Simulation summary

## monoclinic Ba₃CaLa₂Cu₆O₁₃ (space group Cm)
r2SCAN+U results
theoretical VBM–CBM gap: 0.97 eV

## orthorhombic NaCuHfSe₃ (space group Pnma)
HSE06 results
theoretical VBM–CBM gap: 1.13 eV
experimental value: NaCuHfSe3 (P21/m): band gap 1.3 eV (powder, diffuse reflectance)

## monoclinic Mg₂VCl₆ (space group C2/m)
HSE06 results
theoretical VBM–CBM gap: 4.62 eV

## monoclinic CuInSn (space group C2/m)
HSE06 results
theoretical VBM–CBM gap: 0.00 eV

## tetragonal ZnPaMo₂O₈ (space group I-4)
HSE06 results
theoretical VBM–CBM gap: 1.38 eV

## monoclinic Rb₃Ce₂SnS₆ (space group C2/m)
HSE06 results
theoretical VBM–CBM gap: 0.40 eV

## monoclinic Y₃NiPt₈ (space group Cm)
r²SCAN results
theoretical VBM–CBM gap: 0.00 eV

## triclinic KUH₂Br₈ (space group P-1)
HSE06 results
theoretical VBM–CBM gap: 2.95 eV

## monoclinic NH₄Co(HCO₂)Cl₂ (space group C2/c)
HSE06 results
theoretical VBM–CBM gap: 4.48 eV

## spinel CdFe2O4 (space group Fd-3m)
HSE06 results
theoretical VBM–CBM gap: 3.39 eV
experimental value: band gap 2.3 eV (n-type)

## tetragonal Ca₂In₅Ga (space group I4/mmm)
r²SCAN results
theoretical VBM–CBM gap: 0.00 eV

## monoclinic Rb₂NdYS₄ (space group P2/m)
HSE06 results
remark: 4f levels left out
theoretical VBM–CBM gap: 3.16 eV